Simulation summary

With HSEsol, we obtain for GeSiCSn (space group I2$_{1}$2$_{1}$2$_{1}$) (+2% uniaxial strain along [010]) a computed smallest direct gap of 1.417 eV.
With HSE06+D3(BJ), we obtain for C$_{8}$H$_{32}$N$_{4}$O$_{16}$P$_{4}$ (space group I-4) (at 1 GPa) a computed smallest direct gap of 7.577 eV.
Calculations on SnPb$_{4}$S$_{4}$Te (space group I4mm) (+1% uniaxial strain along [100], other dimensions held) with DFT (PBEsol) yield a computed smallest direct gap of 0.437 eV.
With hybrid DFT (HSE06), we obtain for ordered AlP$_{0.5}$As$_{0.5}$ (space group R-3m) a computed smallest direct gap of 1.253 eV.
With hybrid DFT (HSE06), we obtain for ordered LaTa$_{0.5}$Nb$_{0.5}$O$_{4}$ (space group C2) (+1.6% biaxial strain in the (100) plane) a computed smallest direct gap of 5.666 eV.
Calculations on Zr2TiSn2Se10 (space group P3m1) (-0.8% uniaxial strain along [1-100]) with HSE06+D3 yield a computed smallest direct gap of 0.982 eV, an energy relative to the unstrained cell of 0.213 meV/atom and a uniaxial stress, positive in tension of -0.899 GPa.
With DD-RSH-CAM, we obtain for UO$_{2}$H$_{2}$ (space group R-3m) a computed smallest direct gap of 5.429 eV.
With hybrid DFT (HSE06), we obtain for SnGe$_{5}$Se$_{3}$TeS$_{2}$ (space group Cm) a computed smallest direct gap of 0.259 eV.
Calculations on Ba2PbS3 (space group P-3m1) with DFT (PBEsol) yield a computed smallest direct gap of 1.967 eV.
With HSE06+D3, we obtain for neon (space group P6$_{3}$/mmc) a computed smallest direct gap of 14.73 eV. As measured, Ne (Fm-3m) has an optical gap of 17.59 eV (n=1 exciton in vacuum-ultraviolet absorption).
With sX-LDA, we obtain for TaLaSrBaO$_{6}$ (space group Cm) a computed smallest direct gap of 5.013 eV.
Calculations on ordered Cs$_{0.5}$K$_{0.5}$IO$_{3}$ (space group Pm) with GLLB-SC yield a computed smallest direct gap of 4.792 eV.